Calculated properties

compound & space group & system & functional & remark & result & observed \\
\hline
Ag2Pd3Zn & P4/mmm & - & LDA (VWN) & - & density of states within about 0.2 eV of the Fermi level 0.310 states/eV per atom & - \\
gold & Fm$\bar{3}$m, cubic & +1.5% uniaxial deformation along [111] & MS0 & - & volume 16.8 Å³/atom & unstrained Au (Fm-3m): volume = 16.96 Å³/atom (diffraction) \\
ScGaAl$_{2}$N$_{4}$ & P2/m, monoclinic & - & LDA & - & volume 9.0 Å³/atom & - \\
Ru$_{3}$ZnSi$_{2}$ & P4/mmm, tetragonal & - & r2SCAN & - & lattice constant a 2.916 Å; lattice constant c 8.958 Å; density 9.263 g/cm³; mean distance to the nearest neighbour 2.494 Å; mean distance from Si to its 8 nearest neighbours 2.499 Å & - \\
hafnium zirconate & Cmmm, orthorhombic & under biaxial strain of +0.5% in the (100) plane & HSE06+BSE & - & binding energy of the lowest direct exciton 0.435 eV; refractive index at 589 nm with excitons 2.213 & - \\
Ga$_{2}$AlIn$_{2}$Sb$_{5}$ & R3m, rhombohedral & - & r²SCANh & - & theoretical band gap 0.60 eV & - \\
Rb$_{2}$NaInI$_{3}$Cl & Pm, monoclinic & - & HSE06 & - & volume 42.4 Å³/atom & - \\
SrSnS$_{2}$ & R$\bar{3}$m, rhombohedral & - & PBEsol & - & lowest optical phonon at the zone centre (negative if imaginary) 55.07 cm⁻¹ & - \\
HOF & P2$_{1}$2$_{1}$2$_{1}$, orthorhombic & - & HSE06+D3 & without LO-TO splitting & highest zone-center phonon frequency 3444 cm-1 & - \\
HfIrSn & F-43m & - & r2SCAN & - & formation energy -0.79 eV/atom & - \\
HfZrTi$_{2}$N$_{4}$ & Pmm2, orthorhombic & - & r2SCAN & - & lattice constant a 3.056 Å; lattice constant b 5.283 Å; lattice constant c 5.296 Å; density 8.184 g/cm³; mean distance to the nearest neighbour 2.182 Å & - \\
InAl$_{4}$BiSb$_{4}$ & Cm, monoclinic & - & r²SCAN-L & - & hole mass (harmonic mean over directions) 0.151 m_e & - \\
B19 TiPt & - & under biaxial strain of +1% in the (001) plane & rev-vdW-DF2 & - & theoretical band gap 0.00 eV & - \\
NaLi$_{2}$N$_{9}$ & C2/m, monoclinic & - & r2SCAN & doubtful: two programs disagree under PBEsol & formation energy -0.14 eV/atom & - \\
ZnAsS & Pmn21 & - & HSE06 & doubtful: it includes the strain energy of another functional's geometry & formation energy -0.20 eV/atom & - \\
Ir$_{2}$PtZn$_{4}$ & Cmmm, orthorhombic & - & BLYP & - & density of states within about 0.2 eV of the Fermi level 0.396 states/eV per atom & - \\
LiYSSe & R3m, rhombohedral & - & PBEsol & - & elastic Debye temperature 321.2 K & - \\
gamma-YDS & P2$_{1}$/c, monoclinic & - & r2SCAN & - & formation energy -3.51 eV/atom & - \\
Zn$_{5}$Cu$_{4}$ & I4/mmm, tetragonal & at the lattice parameters of Au$_{5}$Cu$_{4}$ & r2SCAN & - & lowest optical phonon at the zone centre (negative if imaginary) 36.06 cm⁻¹ & - \\
GaAl$_{2}$P$_{2}$N & Imm2, orthorhombic & - & LAK & - & mean electron effective mass 0.29 m_e & - \\
laurite (ruthenium disulphide) & - & 6 GPa & PBE0 & - & theoretical band gap 2.51 eV & RuS2 (Pa-3) at ambient pressure: band gap = 1.4 eV \\
3R-YCuO$_{2}$ & - & uniaxial ε_[11$\bar{2}$0] = +2%, ε$_{⊥}$ = 0 & PBEsol & without LO-TO splitting & highest zone-center phonon frequency 663 cm-1 & - \\
BaCaBi$_{2}$O$_{4}$I$_{2}$ & Amm2, orthorhombic & under biaxial strain of +1% in the (001) plane & HSEsol & - & theoretical smallest direct gap 4.038 eV & - \\
Sr$_{3}$PbTe$_{4}$ & P4/mmm, tetragonal & - & SevenNet-0 (machine-learned potential) & - & volume 37.7 Å³/atom & - \\